Crystal	Space group	System	Theory	V/N [Å3/atom]	expt.
L11 PtCu	-	-0.5% equibiaxial strain in (0001)	PBE	14.0	-
AgBiO₂ (silver bismuth oxide)	C2/m, no. 12	+2.4% [001] uniaxial strain	PET-OMat-S (machine-learned potential)	19.2	-
ZrNb₇N₈ (zirconium niobium nitride)	C2/m, no. 12	-	PBE	11.0	-
BaIn₂SiGe	I4mm, no. 107	-	PBEsol	25.3	-
tetragonal calcium titanate	I4/mcm, no. 140	-3% [110] uniaxial strain	PET-OMAD-S (machine-learned potential)	10.8	unstrained CaTiO3 (I4/mcm): volume = 11.76 Å³/atom (298 K, diffraction)
ZrHf₂C₂Si	P3m1, no. 156	-1.2% equibiaxial strain in (0001)	PBEsol	14.2	-
HfTa₂TiO₈ (hafnium tantalum titanium oxide)	Pm, no. 6	at a pressure of 8 GPa	PBEsol	11.2	-
Ge	I4/mmm	-	PBEsol	24.2	Ge (Fd-3m): volume = 22.64 Å³/atom (298 K, diffraction)
TiVC₂ (titanium vanadium carbide)	R3̄m, no. 166	-	PBEsol	9.3	-
CdZnSSe	P3m1, no. 156	-1% equibiaxial strain in (0001)	PET-OMat-S (machine-learned potential)	24.5	-
SnWO₅ (tin tungsten oxide)	Pm, no. 6	-	RPBE	14.2	-
CdN4	C2/m	-	LDA	10.5	-
scandium	R3̄m, no. 166	-1% equibiaxial strain in (0001)	PBEsol	23.2	unstrained Sc (P63/mmc): volume = 24.97 Å³/atom (diffraction)
face-centered cubic cobalt	-	+1% [111] uniaxial strain	SevenNet-l3i5 (machine-learned potential)	11.0	unstrained Co (Fm-3m): volume = 11.17 Å³/atom (diffraction)
InBAsSb	Pmm2, no. 25	at a pressure of 4.5 GPa	PBEsol	21.1	-
AuCuPdSn	P3m1	-	PBE	19.6	-
nickel tungstate	P2/c, no. 13	+0.75% [001] uniaxial strain	PBEsol	10.4	unstrained NiWO4 (P2/c): volume = 10.65 Å³/atom (diffraction)
CsSb₂Se₆	Fd3̄m, no. 227	-	PBE	34.9	-
AgCoSbF₆	P4₂nm, no. 102	-	PBE+U	15.8	-
Co-Pt-Ni compound CoPtNi₂	P2/m, no. 10	-	EAM (force field)	11.6	-
ScGaP₂O₈	P4̄, no. 81	-	r2SCAN	17.0	-
CdSiN₂	R3m, no. 160	-	PBE+D3(BJ)	12.2	-
TiMoGe2	P-6m2	+0.8% biaxial strain in the (0001) plane	LDA	15.3	-
SrHfO3	Pm-3m	at 20 GPa	PBEsol	12.5	-
diplatinum silicide	I4/mmm, no. 139	-	PBE	15.9	volume = 15.49 Å³/atom (diffraction)
RbTlBi2O4	C2	-1% uniaxial strain along [100]	PBE	23.6	-
AlB5As6	Amm2	-	GFN1-xTB (tight binding)	17.4	-
B2 MnPd	Pm-3m	+1% uniaxial strain along [001]	PBEsol	14.1	unstrained MnPd (Pm-3m): volume = 15.63 Å³/atom (diffraction)
Cd₃AlGaSnO₈	Cm, no. 8	+2% equibiaxial strain in (010)	PBE	13.3	-
LaAsO4	Cmc21	-	PBE	12.9	-
SrAl₂SnO₆ (strontium aluminum tin oxide)	R32, no. 155	-	rigid-ion Morse (force field)	10.5	-
GaAl5P6	Cm	-	SevenNet-0 (machine-learned potential)	20.9	-